Computed values

We ran r2SCAN+U on CrF3 [R-3c] and found that its K0 is 44 GPa. Experimentally, it has a bulk modulus of 29.2 GPa (high-pressure neutron powder diffraction).
When MnV3O2(OH)9·H2O [P1] is calculated with r2SCAN+U+rVV10, the volume is 7.8 Å^3/atom.
We ran DFT (r2SCAN) on Pt2Ta5Ge [I4/mcm] and found that its shear modulus of elasticity is 63 GPa and its Young's modulus is 173 GPa.
When AlMnF5 [Cmcm] is calculated with DFT (r2SCAN), the highest magnetic moment on any atom is 4.15 μB, the saturation magnetisation μ_0M_s is 0.00 T and the lowest energy among non-FM spin configurations, referenced to FM is -3 meV per magnetic atom. In the lab, AlMnF5 (phase not stated) shows an ordered moment of 4.05 μB (for Mn, 1.2 K).
We ran hybrid DFT (HSE06) on TaThO4Cl [P-1] and found that its calculated min. direct gap is 6.06 eV.
We ran DFT (r2SCAN) on MnNiS2 [Pmc2_1] and found that its magnetic moment is 0.75 μB per atom.
When VF2 (vanadium(II) fluoride) [P-3m1] is calculated with r2SCAN+rVV10, the calculated E_gap is 2.38 eV.
When CrMgKF6 [R-3m] is calculated with r2SCAN+U, the ρ_calc is 3.18 g/cc.
We ran DFT (PBE) on Th2BiO5 [C2/m] and found that its ρ_calc is 9.62 g/cc, its decomposition energy (negative if stable) is 120 meV atom⁻¹, its E_coh per atom is 6.88 eV/atom and its density of states at the Fermi energy is 0.15 per eV per atom.
We ran hybrid DFT (HSE06) on CuLiS [C2/c] and found that its volume is 15.7 Å^3/atom.
We ran r2SCAN+rVV10 on Cs2TlBiF6 [Fm-3m] and found that its ρ_calc is 5.76 g/cc, its decomposition energy (negative if stable) is 41 meV atom⁻¹ and its E_coh per atom is 3.81 eV/atom.
We ran hybrid DFT (HSE06) on Pb3Ag2Se4 [R-3m] and found that its calculated min. direct gap is 0.96 eV and its calculated band gap in the presence of spin-orbit coupling is 0.56 eV.
When AlTaO4 (aluminum tantalate) [I4_1md] is calculated with DFT (r2SCAN), the enthalpy of formation is -3.17 eV/atom.
We ran r2SCAN+rVV10 on La2Bi4Te7F4 [R-3m] and found that its calculated E_gap is 1.08 eV.
We ran DFT (r2SCAN) on Mg2Sr2ON2 [R-3m] and found that its ρ_calc is 4.20 g/cc, its decomposition energy (negative if stable) is 0 meV atom⁻¹ and its E_coh per atom is 4.25 eV/atom.
We ran r2SCAN+U on spinel nickel ferrite and found that its magnetic moment is 1.14 μB per atom. In the lab, it shows a saturation moment per atom of 0.343 μB (spinel).
When CoMg6O8 [Fm-3m] is calculated with DFT (r2SCAN), the enthalpy of formation is -2.62 eV/atom.
We ran rev-vdW-DF2 on GeH2Br2 (dibromogermane) [C2/c] and found that its magnetic moment is 0.00 μB per atom.
When BaPdF6 (barium hexafluoropalladate) [R-3m] is calculated with r2SCAN+rVV10, the K0 is 63 GPa.
We ran hybrid DFT (HSE06) on ZrSc2BaS6 [P312] and found that its calculated E_gap is 2.28 eV.
When NaAgTe [Pnma] is calculated with DFT (r2SCAN), the volume is 25.2 Å^3/atom.
We ran DFT (r2SCAN) on BaSbO3 [C2/m] and found that its ε_elec from r2SCAN is 5.16.
We ran r2SCAN+rVV10 on SnBaAg2Se4 [I222] and found that its ρ_calc is 5.89 g/cc, its decomposition energy (negative if stable) is -26 meV atom⁻¹ and its E_coh per atom is 3.72 eV/atom. Experiment gives SnBaAg2Se4 (I222) a density of 5.941 g/cm³ (orthorhombic, calculated from X-ray cell).
When Fe2KP2 [I4/mmm] is calculated with DFT (PBE), the volume is 18.3 Å^3/atom.